Computed values

K3GdI3Cl3 (space group R3) / HSE06 hybrid DFT / theoretical min. direct gap: 4.70 eV
CsCuTe$_3$ (space group #15) / HSE06 hybrid DFT / theoretical min. direct gap: 1.08 eV / theoretical E$_g$ (with SOC): 0.91 eV / crystallographic density D$_x$: 5.17 g/cm³ / decomposition energy (negative if stable): 45 meV per atom
SrTe$_2$ (space group #140) / r²SCANh / theoretical min. direct gap: 2.18 eV / theoretical E$_g$ (with SOC): 1.00 eV / crystallographic density D$_x$: 5.40 g/cm³ / decomposition energy (negative if stable): 15 meV per atom
FeGaO$_6$Te (space group #163) / HSE06 hybrid DFT / theoretical min. direct gap: 3.51 eV / crystallographic density D$_x$: 6.12 g/cm³ / decomposition energy (negative if stable): 74 meV per atom
yttrium digermanate (space group #12) / HSE06 hybrid DFT / theoretical min. direct gap: 5.90 eV
Cd$_5$O$_6$Zn (space group #157) / HSE06 hybrid DFT / theoretical min. direct gap: 1.23 eV
CsS$_2$Tb (space group #194) / HSE06 hybrid DFT (remark: 4f levels left out) / theoretical min. direct gap: 3.70 eV
ilmenite-type MgSnO3 (space group R-3) / HSE06 hybrid DFT / theoretical min. direct gap: 4.73 eV
CdNa$_2$S$_4$Sn (space group #82) / HSE06 hybrid DFT / theoretical min. direct gap: 3.07 eV / theoretical E$_g$ (with SOC): 3.06 eV / crystallographic density D$_x$: 3.11 g/cm³ / decomposition energy (negative if stable): 0 meV per atom
Cu$_2$FeNa$_3$O$_6$ (space group #12) / r²SCAN+U / theoretical min. direct gap: 0.81 eV
Ca$_2$Na$_3$O$_6$Ta (space group #70) / HSE06 hybrid DFT / theoretical min. direct gap: 6.01 eV / crystallographic density D$_x$: 4.62 g/cm³ / decomposition energy (negative if stable): -20 meV per atom
S$_2$TeZn$_3$ (space group #9) / HSE06 hybrid DFT / theoretical min. direct gap: 2.64 eV / theoretical E$_g$ (with SOC): 2.53 eV
CuIn3P2Te2 (space group P-4m2) / HSE06 hybrid DFT / theoretical min. direct gap: 0.79 eV / theoretical E$_g$ (with SOC): 0.63 eV / crystallographic density D$_x$: 5.38 g/cm³ / decomposition energy (negative if stable): 14 meV per atom
Na$_6$O$_4$Zn (space group #186) / HSE06 hybrid DFT / theoretical min. direct gap: 3.22 eV
Ag$_2$BeSe$_4$Sn (space group #121) / HSE06 hybrid DFT / theoretical min. direct gap: 0.73 eV
B$_2$Ba$_2$MgO$_6$ (space group #166) / HSE06 hybrid DFT / theoretical min. direct gap: 6.55 eV / theoretical E$_g$ (with SOC): 6.55 eV / crystallographic density D$_x$: 5.03 g/cm³ / decomposition energy (negative if stable): -13 meV per atom
As$_4$O$_{12}$Ti (space group #60) / HSE06 hybrid DFT / theoretical min. direct gap: 4.52 eV
ilmenite-type magnesium metagermanate / HSE06 hybrid DFT / theoretical min. direct gap: 6.08 eV; vs experimental value: MgGeO3 (Pbca): optical gap 5.68 eV (polycrystal, 295 K, diffuse reflectance)
Ba3WN4 (space group Pbca) / HSE06 hybrid DFT / theoretical min. direct gap: 2.94 eV
PSb$_3$Sn$_2$Zn$_2$ (space group #5) / r2SCAN meta-GGA / theoretical min. direct gap: 0.26 eV
SbB3O6 (space group C2) / HSE06 hybrid DFT / theoretical min. direct gap: 5.83 eV / theoretical E$_g$ (with SOC): 5.28 eV
AgTe$_2$Y (space group #156) / HSE06 hybrid DFT / theoretical min. direct gap: 2.41 eV / theoretical E$_g$ (with SOC): 1.43 eV
Ag$_3$HfNaS$_4$ (space group #215) / HSE06 hybrid DFT / theoretical min. direct gap: 2.97 eV / crystallographic density D$_x$: 4.66 g/cm³ / decomposition energy (negative if stable): 21 meV per atom
Al$_3$C$_3$Lu (space group #194) / HSE06 hybrid DFT / theoretical min. direct gap: 2.01 eV / theoretical E$_g$ (with SOC): 0.70 eV
In$_4$Se$_8$Sn (space group #160) / HSE06 hybrid DFT / theoretical min. direct gap: 0.58 eV
CdGaSbTe (space group R3m) / HSE06 hybrid DFT / theoretical min. direct gap: 0.60 eV / theoretical E$_g$ (with SOC): 0.33 eV
Al$_{14}$Ca$_{11}$O$_{32}$ (space group #5) / HSE06 hybrid DFT / theoretical min. direct gap: 4.90 eV
O$_6$Si$_2$Ti (space group #15) / HSE06 hybrid DFT / theoretical min. direct gap: 5.28 eV
Ga$_2$GeSe (space group #122) / HSE06 hybrid DFT / theoretical min. direct gap: 1.20 eV / theoretical E$_g$ (with SOC): 1.09 eV
BaAs2S4 (space group Cc) / HSEsol / theoretical min. direct gap: 2.86 eV / theoretical E$_g$ (with SOC): 2.74 eV / crystallographic density D$_x$: 3.73 g/cm³ / decomposition energy (negative if stable): 49 meV per atom
La2MgGeO6 (space group R-3) / HSE06 hybrid DFT / theoretical min. direct gap: 6.12 eV / theoretical E$_g$ (with SOC): 6.00 eV
F$_2$O$_{12}$Sr$_3$Ta$_4$ (space group #166) / HSE06 hybrid DFT / theoretical min. direct gap: 5.28 eV / crystallographic density D$_x$: 6.87 g/cm³ / decomposition energy (negative if stable): 18 meV per atom